{"compound": "B1 SrO", "method": "PBE+D3", "bulk modulus [GPa]": 88, "lab value": "bulk modulus 88 GPa (rocksalt, adiabatic)"}
{"compound": "CoAg2Cu", "space_group": "Pmm2", "system": "at a pressure of 12 GPa", "method": "SevenNet-0 (machine-learned potential)", "volume [Å³ per atom]": 13.8}
{"compound": "rutile HfO2", "system": "+2% (001) biaxial strain", "method": "GW (G₀W₀@PBE)", "calculated band gap [eV]": 5.58, "lab value": "unstrained HfO2 (phase not stated): band gap 5.78 eV"}
{"compound": "V2H", "space_group": "I4_1/amd", "system": "-1% (100) biaxial strain", "method": "PET-MAD-S 1.6 (machine-learned potential)", "energy relative to the unstrained cell [meV/atom]": 2.075, "mean in-plane stress, positive in tension [GPa]": -3.502}
{"compound": "In2GaAlN4", "space_group": "Cm", "system": "uniaxial ε_[100] = +1.5%, ε_⊥ = 0", "method": "GGA-PBEsol", "mean distance to the nearest neighbour [Å]": 1.975, "shortest distance from Al to its first shell of neighbours [Å]": 1.878, "longest distance from Al to its first shell of neighbours [Å]": 1.983}
{"compound": "ZnSiN2", "space_group": "P3m1", "method": "GGA-PBE", "hole mass (harmonic mean over directions) [m_e]": 0.607, "shear modulus (Hill average) [GPa]": 91.85, "Young's modulus (Hill average) [GPa]": 233.1, "elastic constant C11 [GPa]": 301.6, "elastic constant C12 [GPa]": 114.0}
{"compound": "cubic KCaCl3", "method": "revPBE+D3(BJ)", "remark": "doubtful: it includes the strain energy of another functional's geometry", "formation energy [eV per atom]": -2.40, "lab value": "KCaCl3 (orthorhombic, Pnma): formation enthalpy -1244.3 kJ/mol (298 K)"}
{"compound": "GaAl2PAs2", "space_group": "P3m1", "method": "GGA-PBEsol", "remark": "without LO-TO splitting", "highest zone-center phonon frequency [cm⁻¹]": 410}
{"compound": "TiTaC2", "space_group": "Pmmn", "method": "GGA-PBEsol", "remark": "without LO-TO splitting", "highest zone-center phonon frequency [cm⁻¹]": 672}
{"compound": "Al3PAs2", "space_group": "Imm2", "method": "GGA-PBEsol", "remark": "without LO-TO splitting", "highest zone-center phonon frequency [cm⁻¹]": 417}
{"compound": "Ba2Mn3As2O2", "space_group": "I-4m2", "system": "-2% uniaxial strain along [110]", "method": "GGA-PBEsol", "density of states within about 0.2 eV of the Fermi level [states/eV per atom]": 0.420, "largest spin moment on one atom [μB]": 3.265, "energy relative to the unstrained cell [meV/atom]": 2.029, "uniaxial stress, positive in tension [GPa]": -1.754}
{"compound": "Rh5B4", "space_group": "P6_3/mmc", "system": "ε_[11-20] = -1.5%, uniaxial", "method": "GGA-PBEsol", "volume [Å³ per atom]": 10.7, "lab value": "unstrained Rh5B4 (P63/mmc): volume 10.72 Å³/atom (diffraction)"}